LAK run on ZnYCdCa (P4mm, #99) finished: DOS near E_F (about ±0.2 eV) = 0.607 states/eV per atom, Fermi-surface average of v_F = 5.039 10⁵ m/s
HSE run on Sn2In2Te5 (Cm) finished: DOS near E_F (about ±0.2 eV) = 0.124 states/eV per atom
LAK run on ZnRhTi2 (Fm-3m, #225) finished: DOS near E_F (about ±0.2 eV) = 0.974 states/eV per atom, Fermi-surface average of v_F = 2.586 10⁵ m/s
rMS-RPBEl run on InAu3Sc4 (R-3m, #166), under 1.5 GPa finished: DOS near E_F (about ±0.2 eV) = 0.650 states/eV per atom
r²SCAN run on SnCu2Te3 (Imm2, #44), (001) in-plane biaxial strain of -1.6% finished: DOS near E_F (about ±0.2 eV) = 0.091 states/eV per atom, E_strained − E_unstrained = 3.026 meV atom⁻¹, avg. in-plane stress (+ = tension) = -1.077 GPa
LDA run on AlIrCoTi (Pmmm, #47), using the TiCoNiAl cell parameters finished: DOS near E_F (about ±0.2 eV) = 0.770 states/eV per atom, Fermi-surface average of v_F = 3.049 10⁵ m/s, largest local spin magnetic moment μ_spin = 0.000 μ_B
WC run on Pd2SrAs2 (I4/mmm, #139) finished: DOS near E_F (about ±0.2 eV) = 0.394 states/eV per atom
HSE run on Sc6O (P-31m) finished: DOS near E_F (about ±0.2 eV) = 1.079 states/eV per atom, G_H = 40.22 GPa, polycrystalline Young's modulus (Hill) = 101.7 GPa, elastic stiffness c11 = 128.8 GPa, elastic stiffness c12 = 55.01 GPa, elastic stiffness c13 = 33.93 GPa
r²SCAN run on RhLaP (P-6m2, #187) finished: DOS near E_F (about ±0.2 eV) = 0.619 states/eV per atom, Fermi-surface average of v_F = 4.465 10⁵ m/s, orientationally averaged unscreened plasma frequency = 4.423 eV, Drude ħω_p (ab-plane component) = 5.257 eV, c-axis Drude plasma frequency = 1.848 eV, orientation-averaged ρλ product = 13.47 10⁻¹⁶ Ω m²
r2SCAN+rVV10 run on AlFeMnW (F-43m, #216), biaxially strained by +2% in the (001) plane, cell otherwise fixed finished: DOS near E_F (about ±0.2 eV) = 0.145 states/eV per atom, E_strained − E_unstrained = 18.70 meV atom⁻¹, avg. in-plane stress (+ = tension) = 11.72 GPa
GGA-PBEsol run on RuNbZr (I4mm, #107) finished: DOS near E_F (about ±0.2 eV) = 0.432 states/eV per atom, Fermi-surface average of v_F = 5.669 10⁵ m/s, G_H = 84.26 GPa, polycrystalline Young's modulus (Hill) = 220.3 GPa, elastic stiffness c11 = 329.5 GPa, elastic stiffness c12 = 132.0 GPa
GGA-PBEsol run on CuY2Mg (P4mm, #99) finished: DOS near E_F (about ±0.2 eV) = 1.276 states/eV per atom, Fermi-surface average of v_F = 2.982 10⁵ m/s, G_H = 22.85 GPa, polycrystalline Young's modulus (Hill) = 59.29 GPa, elastic stiffness c11 = 74.96 GPa, elastic stiffness c12 = 27.51 GPa
LDA run on molybdenum phosphide (MoP) (Fm-3m, #225) finished: DOS near E_F (about ±0.2 eV) = 1.186 states/eV per atom, Fermi-surface average of v_F = 3.954 10⁵ m/s, energy relative to the WC-type phase = 706.6 meV atom⁻¹
vdW-DF-cx run on Ru4NbSc (F-43m, #216) finished: DOS near E_F (about ±0.2 eV) = 1.105 states/eV per atom
r²SCAN run on Mo2SiGe (Amm2, #38) finished: DOS near E_F (about ±0.2 eV) = 0.515 states/eV per atom, orientationally averaged unscreened plasma frequency = 3.569 eV, orientation-averaged ρλ product = 16.28 10⁻¹⁶ Ω m²
r2SCAN+rVV10 run on Pd3NbMg2 (P4/mmm, #123), (100) in-plane biaxial strain of +2% finished: DOS near E_F (about ±0.2 eV) = 0.419 states/eV per atom
HSE03 run on HfMoSi2C4 (P3m1), +1% biaxial strain in the (0001) plane (remark: doubtful: the average over energy may be far from the value at the Fermi level itself, and can even change the other way) finished: DOS near E_F (about ±0.2 eV) = 0.275 states/eV per atom
MS-PBEl run on PbTe3 (P4/mmm, #123) (remark: doubtful) finished: DOS near E_F (about ±0.2 eV) = 0.432 states/eV per atom, Fermi-surface average of v_F = 10.47 10⁵ m/s
r2SCAN+rVV10 run on GeSn (Pmna, #53) finished: DOS near E_F (about ±0.2 eV) = 0.072 states/eV per atom
GGA-PBEsol run on hexagonal zirconium monophosphide finished: DOS near E_F (about ±0.2 eV) = 0.276 states/eV per atom
HSE run on SrEuSb2As2 (Pm, #6) finished: DOS near E_F (about ±0.2 eV) = 0.279 states/eV per atom, largest local spin magnetic moment μ_spin = 6.893 μ_B
vdW-DF3-opt1 run on L12 titanium trialuminide (Pm-3m, #221) finished: DOS near E_F (about ±0.2 eV) = 0.603 states/eV per atom, Fermi-surface average of v_F = 5.011 10⁵ m/s
LAK run on AlZn2SrGe (I4mm, #107) finished: DOS near E_F (about ±0.2 eV) = 0.228 states/eV per atom
GGA-PBEsol run on Ti2V2C3N (Cmmm) finished: DOS near E_F (about ±0.2 eV) = 0.430 states/eV per atom, G_H = 207.1 GPa, polycrystalline Young's modulus (Hill) = 501.4 GPa, ν (Hill average) = 0.211, longitudinal sound velocity v_l (polycrystalline) = 10.07 km/s, v_t (polycrystal) = 6.096 km/s [lab value: Ti2V2C3N (alloy, Fm-3m): Young's modulus = 450 GPa (sound velocity), Poisson's ratio = 0.2 (sound velocity)]
r2SCAN-L run on PtSiP2 (P-4m2) finished: DOS near E_F (about ±0.2 eV) = 0.283 states/eV per atom, Fermi-surface average of v_F = 5.793 10⁵ m/s
GGA-PBEsol run on hexagonal niobium diboride, applied [11-20]–[0001] shear of +1.2% finished: DOS near E_F (about ±0.2 eV) = 0.334 states/eV per atom, Fermi-surface average of v_F = 8.325 10⁵ m/s, E_strained − E_unstrained = 1.003 meV atom⁻¹, stress in shear = 2.907 GPa
HSE run on Y2C electride (R-3m), +1.6% biaxial strain in the (0001) plane, other dimensions held finished: DOS near E_F (about ±0.2 eV) = 0.535 states/eV per atom, Fermi-surface average of v_F = 1.993 10⁵ m/s, E_strained − E_unstrained = 7.379 meV atom⁻¹, avg. in-plane stress (+ = tension) = 3.174 GPa
HSE run on W2VNb (Cmmm, #65) finished: DOS near E_F (about ±0.2 eV) = 0.585 states/eV per atom, Fermi-surface average of v_F = 6.142 10⁵ m/s
WC+SOC run on RhTi2 (I4/mmm, #139), uniaxial strain ∥ [001]: -2% finished: DOS near E_F (about ±0.2 eV) = 0.523 states/eV per atom, Fermi-surface average of v_F = 3.788 10⁵ m/s
BLYP run on Al3PtLa (I4mm, #107) finished: DOS near E_F (about ±0.2 eV) = 0.533 states/eV per atom
WC run on scandium polonide (ScPo) (P63/mmc, #194) finished: DOS near E_F (about ±0.2 eV) = 0.950 states/eV per atom
GGA-PBEsol run on InCuNi2 (I-4m2, #119) finished: DOS near E_F (about ±0.2 eV) = 0.578 states/eV per atom, Fermi-surface average of v_F = 4.891 10⁵ m/s, G_H = 50.25 GPa, polycrystalline Young's modulus (Hill) = 136.8 GPa, elastic stiffness c11 = 200.3 GPa, elastic stiffness c12 = 143.7 GPa